We ran DFT (PBEsol) on HfPtO4 (No. 109) and found that its calculated smallest direct gap is 1.107 eV. We ran PBE0 on KPbSeI (No. 160) and found that its calculated smallest direct gap is 3.684 eV. When CaAl2Te4 (No. 125) is calculated with ωB97X, the calculated smallest direct gap is 6.219 eV. We ran hybrid DFT (HSE06) on 2H-MoTe2 (P63/mmc) and found that its calculated smallest direct gap is 1.415 eV. In the lab, it shows a smallest direct gap of 1.03 eV (room-temperature photoluminescence). When Na4AuHCl2 (No. 10) is calculated with r2SCAN0, the calculated smallest direct gap is 3.670 eV. We ran HISS+SOC on GaBrI2 (No. 12) (under 3 GPa) and found that its calculated smallest direct gap is 3.445 eV. We ran SCC-DFTB (tight binding) on Si (No. 12) (under 0.5 GPa) and found that its calculated smallest direct gap is 1.182 eV. In experiments on Si (Fd-3m) at ambient pressure, the smallest direct gap is 3.37 eV (0 K, at Gamma point). When ZnGaPS (No. 160) is calculated with hybrid DFT (HSE06), the calculated smallest direct gap is 2.855 eV. We ran hybrid DFT (HSE06) on Si4C3Ge (I-42m) (at 7.5 GPa) and found that its calculated smallest direct gap is 0.732 eV. When Ca5B3O9F (No. 8) (ε_[010] = +1.5%, uniaxial) is calculated with DD-r2SCANH, the calculated smallest direct gap is 8.060 eV. When InAl3P2As2 (No. 8) is calculated with HSEsol, the calculated smallest direct gap is 2.420 eV. When GeTe (I4/m) is calculated with r2SCAN0, the calculated smallest direct gap is 1.348 eV. We ran hybrid DFT (HSE06) on InGa4PAs4 (No. 160) (under 1 GPa) and found that its calculated smallest direct gap is 0.992 eV. When Al4AsSb3 (No. 156) (ε_[0001] = +1.5%, uniaxial) is calculated with hybrid DFT (HSE06), the calculated smallest direct gap is 0.926 eV. We ran hybrid DFT (HSE06) on W3Se2Te4 (No. 187) (ε_[0001] = -1.6%, uniaxial) and found that its calculated smallest direct gap is 0.609 eV. We ran hybrid DFT (HSE06) on AlB3P4 (No. 8) (ε_biax = -0.8% in the (010) plane) and found that its calculated smallest direct gap is 1.607 eV. When GaAl2BP4 (No. 160) is calculated with hybrid DFT (HSE06), the calculated smallest direct gap is 1.789 eV. When Ag2ZnGeTe4 (No. 121) is calculated with HISS (remark: doubtful), the calculated smallest direct gap is 0.713 eV. When Pb2STe (No. 31) is calculated with rVV10, the calculated smallest direct gap is 0.564 eV. We ran HISS+SOC on CdAl2SeTe3 (No. 1) and found that its calculated smallest direct gap is 2.668 eV and its hole mass (harmonic mean over directions) is 0.365 m_e. When MgB2GeN4 (No. 121) is calculated with DFT (PBEsol), the calculated smallest direct gap is 3.115 eV. When Sn2ZnO2Cl2 (No. 12) is calculated with HISS, the calculated smallest direct gap is 3.737 eV. When ZnCdBr4 (No. 17) is calculated with DFT (r2SCAN), the calculated smallest direct gap is 3.459 eV. We ran DFT (PBEsol) on Ba2MgAl2As4 (No. 12) and found that its calculated smallest direct gap is 0.429 eV. When Sn3Pb3S2Se4 (No. 5) (ε_biax = -0.5% in the (010) plane) is calculated with hybrid DFT (HSE06), the calculated smallest direct gap is 0.294 eV. We ran hybrid DFT (HSE06) on BaAg2GeS4 (No. 23) and found that its calculated smallest direct gap is 1.824 eV. When SnGeSi4 (No. 119) (ε_biax = -1.5% in the (001) plane) is calculated with r2SCAN0, the calculated smallest direct gap is 1.668 eV. When Mg2Zn2STe3 (No. 8) is calculated with vdW-DF3-opt2, the calculated smallest direct gap is 1.028 eV. When KTe (No. 55) (ε_biax = -0.8% in the (001) plane) is calculated with SOGGA11, the calculated smallest direct gap is 1.061 eV. We ran HSE06@PBE on Mg2NF (No. 141) (ε_biax = +2% in the (110) plane) and found that its calculated smallest direct gap is 3.407 eV. When Al2PAs (P3m1) is calculated with DD-PBE0, the calculated smallest direct gap is 2.603 eV. We ran DFT (PBEsol) on Mg3CdTe4 (No. 215) (under 4 GPa) and found that its calculated smallest direct gap is 2.087 eV. In the lab, Mg3CdTe4 (alloy, F-43m) shows a band gap of 2.8 eV (film).